Simulation summary

Sr3CoC3P3 (P6_3/m); r²SCAN+rVV10; volume: 22 Å³ per atom
TaVSi (P-62m); r²SCAN; density: 9.811 g/cm³; mean distance to the nearest neighbour: 2.516 Å; lattice constant a: 6.691 Å; lattice constant c: 3.404 Å; mean distance from Si to its 6 nearest neighbours: 2.531 Å
HfTa6Mo2 (C2/m); r²SCAN; density of states within about 0.2 eV of the Fermi level: 0.935 states/eV per atom
PbPo (Fm-3m), (110) surface, 13.9 Å film; GGA-PBEsol; surface energy: 0.3 J/m²
CsHIF7 (P-1); r²SCAN; lattice constant a: 5.322 Å; lattice constant b: 8.201 Å; lattice constant c: 8.446 Å; density: 3.943 g/cm³; mean distance to the nearest neighbour: 1.781 Å; shortest distance between two atoms: 1.000 Å [measured: a = 5.303, b = 8.163, c = 8.437 Å (120 K, X-ray diffraction, on the paper's own axes)]
CaAl2O4 (P2_1/m), point defect Na_Al (site 1 of 2), site fraction 1/8; r²SCAN+rVV10; substitution energy: 8.9 eV
NbCo(001) (Pnma), thickness t = 7.5 Å; GGA-PBEsol; work function: 4.2 eV
In3Al3As4Sb2 (Cm), point defect O_i×, 36-atom simulation cell; HSE; theoretical widest gap near the Fermi level: 0.675 eV; theoretical gap between filled and empty levels: 0.675 eV
FeZn2Al4Ga2 (Amm2); MS-B86bl (remark: doubtful: it includes the strain energy of another functional's geometry); energy of mixing from FeZn2Al6 and FeZn2Ga6 in the P-62m structure: -11.88 meV/atom
Pd2InSb (P21/c), (001) surface, 15.4 Å film; r²SCAN; density of states within about 0.2 eV of the Fermi level: 0.363 states/eV per atom
Y2ScIn2(101) (P4/mbm), thickness t = 7.6 Å; GGA-PBEsol; work function: 3.4 eV
Ti2VC2(001) (C2/m), thickness t = 16.6 Å; r²SCAN; theoretical band gap: 0.0 eV
ScIn4N5(100) (I4/m), thickness t = 14.6 Å; r²SCAN; electron affinity: 4.2 eV
Cs2BaSn2S4(010) (C2/m), thickness t = 6.2 Å; HSE; ionization potential: 4.6 eV
CrTiTaC3 (Cm), point defect V_Ta× (site 2 of 2), vs. pure elements, 24 atoms/cell; GGA-PBEsol; defect formation energy: 5.7 eV
Cd4AsSe2I(100) (I-42m), thickness t = 6.2 Å; HSE; theoretical smallest direct gap: 2.506 eV